DFT results

Task: estimate the r²SCAN result for perovskite MnVO3 [No. 62].
Answer: volume 10 Å³/atom

Task: estimate the r2SCAN+rVV10 result for Sc2MnAlBi [No. 4].
Answer: volume 22 Å³/atom

Task: estimate the r2SCAN+rVV10 result for PdTe4 [No. 53].
Answer: volume 28 Å³/atom

Q: What does r2SCAN+rVV10 give for RhIrS3 [No. 14]?
A: The volume is 16 Å³/atom.

Task: estimate the GGA-PBEsol result for HfTi4Cu8Al3 [No. 221].
Answer: volume 14 Å³/atom

Task: estimate the r2SCAN+rVV10 result for Ni2TeS [No. 7] (spin polarization neglected).
Answer: volume 16 Å³/atom

Task: estimate the r²SCAN result for NdZn11 [No. 221].
Answer: volume 16 Å³/atom
When NdZn11 (I41/amd) is measured, the volume is 16.07 Å³/atom (diffraction).

Task: estimate the r²SCAN result for Hf3TaGaSi [C2].
Answer: volume 18 Å³/atom

Task: estimate the r²SCAN result for TiTa2Fe2GeC3 [No. 123].
Answer: volume 11 Å³/atom

Task: estimate the r²SCAN result for Cr2ZnGe [No. 216].
Answer: volume 14 Å³/atom

Q: What does r²SCAN give for LiNb2O5 [No. 63]?
A: The volume is 13 Å³/atom.

Task: estimate the r²SCAN result for TiSiTe3 [P-1].
Answer: volume 30 Å³/atom

Task: estimate the r²SCAN result for MnCr2VTe6 [No. 148].
Answer: volume 26 Å³/atom

Q: What does r2SCAN+rVV10 give for InGa3Sb4 [No. 5]?
A: The volume is 30 Å³/atom.

Task: estimate the r²SCAN result for SrCoMoN3 [No. 14].
Answer: volume 15 Å³/atom

Q: What does r²SCAN give for SrMgGe2 [Pnma]?
A: The volume is 24 Å³/atom.

Q: What does r²SCAN give for ZnW2O5 [Cmmm]?
A: The volume is 12 Å³/atom.

Task: estimate the r²SCAN result for Co2CuGe3 [Cmmm].
Answer: volume 14 Å³/atom

Q: What does r2SCAN+rVV10 give for Gd2SnO5 [R-3m]?
A: The volume is 13 Å³/atom.

Task: estimate the r2SCAN+rVV10 result for MoPt3P5 [No. 29].
Answer: volume 16 Å³/atom

Q: What does r2SCAN+U give for NiInO3 [No. 63]?
A: The volume is 11 Å³/atom.

Task: estimate the r²SCAN result for SrSc3As3 [No. 62].
Answer: volume 25 Å³/atom

Task: estimate the r2SCAN+rVV10 result for MgZrTe3 [No. 141].
Answer: volume 32 Å³/atom

Q: What does r2SCAN+U give for YCoMnO5 [No. 55]?
A: The volume is 11 Å³/atom.

Q: What does r2SCAN+rVV10 give for aluminum fluoride [No. 221]?
A: The volume is 12 Å³/atom.
In the lab, AlF3 (R-3c) shows a volume of 10.90 Å³/atom (diffraction).

Q: What does r²SCAN give for CoNb2N3 [P63/mcm]?
A: The volume is 10 Å³/atom.

Task: estimate the r2SCAN+rVV10 result for PmTaBr8 [No. 2].
Answer: volume 32 Å³/atom

Task: estimate the r2SCAN+rVV10 result for RhNb2O7 [No. 15].
Answer: volume 11 Å³/atom

Q: What does r²SCAN give for Hf7Si [No. 29]?
A: The volume is 21 Å³/atom.

Task: estimate the r2SCAN+rVV10 result for Co2Sc2Se5 [No. 8].
Answer: volume 22 Å³/atom

Task: estimate the r2SCAN+U result for CuNiCoFeO4 [No. 14].
Answer: volume 10 Å³/atom

Q: What does r2SCAN+rVV10 give for In2AlAs3 [No. 119]?
A: The volume is 26 Å³/atom.